HSE06 hybrid DFT run on tetragonal Sr-Hg-Sn compound SrHg₂Sn₂ (I4/mmm) finished: volume per atom = 28.5 Å³ per atom
r2SCAN+SOC run on trigonal WVCN (P3m1), +0.8% uniaxial strain parallel to [11-20] finished: volume per atom = 9.6 Å³ per atom
HISS run on chalcopyrite FeAgSe₂ (I-42d) finished: volume per atom = 24.6 Å³ per atom
optPBE-vdW run on orthorhombic hafnium tungsten titanium carbide (HfWTi₂C₄) (Pmmm) finished: volume per atom = 10.9 Å³ per atom
HSE06 hybrid DFT run on monoclinic Ga₂Ag₂S₃Te (C2), (001)-plane biaxial strain: +1.5% finished: volume per atom = 24.2 Å³ per atom
optB88-vdW run on CsZnTlF4 (I4mm), +3% uniaxial strain along [001] finished: volume per atom = 18.6 Å³ per atom
MACE-MPA-0 (machine-learned potential) run on rhombohedral Si₅GeSn₄ (R3m) finished: volume per atom = 26.3 Å³ per atom
MS-PBEl run on CaGa2TiO6 (R3) finished: volume per atom = 11.0 Å³ per atom
HSE06 hybrid DFT run on tetragonal rubidium nickel bromide (Rb₂NiBr₅) (I4mm) finished: volume per atom = 35.8 Å³ per atom
HSE06 hybrid DFT run on L12 Ag₃Au finished: volume per atom = 17.6 Å³ per atom
mBEEF run on hexagonal VNb₄C₂N₃ (P-6m2) finished: volume per atom = 10.5 Å³ per atom
PET-OMAD-S (machine-learned potential) run on rhombohedral Ti₂Pt₂GeSn (R3m) finished: volume per atom = 18.3 Å³ per atom
rVV10 run on tetragonal barium zirconium oxide (BaZrO₃) (I4/mcm), (001)-plane biaxial strain: -3% finished: volume per atom = 14.7 Å³ per atom [measured: unstrained BaZrO3 (Pm-3m): volume 14.73 Å³/atom (diffraction)]
SevenNet-0 (machine-learned potential) run on orthorhombic AgYSrSeTe₂ (Cmcm) finished: volume per atom = 29.2 Å³ per atom
PET-OMat-S (machine-learned potential) run on cubic rubidium lithium yttrium fluoride (Rb₂LiYF₆) (Fm-3m) finished: volume per atom = 16.4 Å³ per atom
PET-OMAD-S (machine-learned potential) run on rhombohedral indium aluminum nitride (In₂Al₃N₅) (R-3m), +2% uniaxial strain parallel to [11-20] finished: volume per atom = 10.1 Å³ per atom